NaInI<sub>4</sub> (#82) / HSE06 / calculated bandgap energy: 3.7 eV
Cs<sub>3</sub>Ag<sub>3</sub>As<sub>2</sub> (#166) / r²SCAN+D3(BJ)-ATM+SOC / formation energy: -0.4 eV per atom
NaCa<sub>2</sub>AgBr<sub>6</sub> (#146) / r²SCAN / unit-cell edge length a: 7.277 Å / unit-cell parameter c: 19.89 Å / crystallographic density D<sub>x</sub>: 3.770 g cm⁻³ / ⟨d<sub>NN</sub>⟩: 2.862 Å / average distance d<sub>avg</sub> from Ca to the 6 nearest atoms: 2.904 Å
Ge9C (R3m) / r²SCAN / crystallographic density D<sub>x</sub>: 5.339 g cm⁻³ / ⟨d<sub>NN</sub>⟩: 2.314 Å / unit-cell edge length a: 3.884 Å / unit-cell parameter c: 47.56 Å / average distance from the Ge site to the atoms in its nearest-neighbour shell: 2.395 Å
CaAlAsO (#186) / PBEsol / c<sub>13</sub>: 41.27 GPa / c<sub>33</sub>: 108.5 GPa / c<sub>44</sub>: 41.39 GPa / ν<sub>VRH</sub>: 0.252 / longitudinal wave speed c<sub>L</sub> in a polycrystal: 6.010 km/s / shear sound speed (polycrystalline): 3.463 km/s
rock-salt YN (Fm-3m), +2.4% shear strain between [001] and [110] / r²SCAN+rVV10 / calculated lowest direct bandgap: 0.887 eV [experimental value: unstrained YN (Fm-3m): smallest direct gap = 1.45 eV (powder, optical absorption edge)]
TaW<sub>2</sub>Nb (#216), on the lattice of TaW2Mo / LAK / calculated bandgap energy: 0.0 eV
VMo<sub>2</sub>N<sub>3</sub> (#155) / r²SCAN / atomic volume: 10 Å3/atom
Ti<sub>2</sub>NbSi<sub>3</sub> (#187) / PBEsol / DOS near E<sub>F</sub> (about ±0.2 eV): 0.527 states/eV per atom / ħω_p (directional average): 5.362 eV / ω<sub>p</sub> (basal plane): 6.301 eV / c-axis Drude plasma frequency: 2.613 eV / direction-averaged ρλ: 10.77 10⁻¹⁶ Ω m² / ρλ figure of merit for basal-plane transport: 7.862 10⁻¹⁶ Ω m²
cubic PbF<sub>2</sub> / HSE12 / calculated bandgap energy: 6.1 eV [experimental value: band gap = 5.0 eV (cubic)]
V<sub>2</sub>Sn (#139), +2% biaxial strain in the (100) plane / PET-OMat-S (machine-learned potential) / E<sub>strained</sub> − E<sub>unstrained</sub>: 8.582 meV/atom / direction-averaged in-plane stress σ<sub>ip</sub> (positive for tension): 4.297 GPa
Ca<sub>4</sub>PSbO (#107) / PBEsol / c<sub>13</sub>: 27.98 GPa / c<sub>33</sub>: 93.89 GPa / c<sub>44</sub>: 34.66 GPa / ν<sub>VRH</sub>: 0.219 / longitudinal wave speed c<sub>L</sub> in a polycrystal: 5.645 km/s / shear sound speed (polycrystalline): 3.385 km/s
CaZnSi<sub>2</sub>N<sub>4</sub> (#82) / r²SCAN / atomic volume: 11 Å3/atom
PtRu3 (Pm-3m) / LDA / atomic volume: 13 Å3/atom
Ge<sub>4</sub>SnSSe<sub>4</sub> (#160), +2.25% uniaxial strain along [1-100] / r²SCAN / unit-cell parameter c: 53.34 Å / crystallographic density D<sub>x</sub>: 5.194 g cm⁻³ / ⟨d<sub>NN</sub>⟩: 2.632 Å / min. Se–1NN distance: 2.620 Å / distance from Se to its farthest first-shell neighbor: 3.185 Å / average transverse strain: -1.049 %
Pb<sub>3</sub>SnO<sub>6</sub> (#148) / HSE06 / calculated bandgap energy: 1.7 eV